{"formula": "Sc₂S", "sg": "#186", "xc": "PBEsol", "cell volume per atom [Å³ per atom]": 20.0}
{"formula": "La2CuO4", "sg": "Cmce", "xc": "PET-OMAD-S (machine-learned potential)", "remark": "doubtful: it relaxed to a cell whose proportions differ from the given one's by over 8%", "cell volume per atom [Å³ per atom]": 13.9, "observed": "volume 13.63 Å³/atom (diffraction)"}
{"formula": "C6H7NO3", "sg": "P21/m", "case": "at 3 GPa", "xc": "r2SCAN+D3(BJ)", "cell volume per atom [Å³ per atom]": 7.9, "observed": "C6H7NO3 (P21/m) at ambient pressure: volume 9.54 Å³/atom (200 K, diffraction)"}
{"formula": "Au4Ag2In3", "sg": "C2/m", "xc": "PET-OMAD-S (machine-learned potential)", "cell volume per atom [Å³ per atom]": 18.9}
{"formula": "Sr2AuAl", "sg": "Amm2", "xc": "MACE-MPA-0 (machine-learned potential)", "cell volume per atom [Å³ per atom]": 31.9}
{"formula": "C₇H₈O₂Te", "sg": "#2", "case": "at p = 2 GPa", "xc": "r2SCAN+D3(BJ)-ATM", "remark": "doubtful: the cell isn't fully relaxed", "cell volume per atom [Å³ per atom]": 9.4}
{"formula": "Zr₂VCo₂Cu", "sg": "#1", "xc": "PBEsol", "cell volume per atom [Å³ per atom]": 14.2}
{"formula": "Nb₂Au", "sg": "#12", "xc": "HISS", "cell volume per atom [Å³ per atom]": 17.7}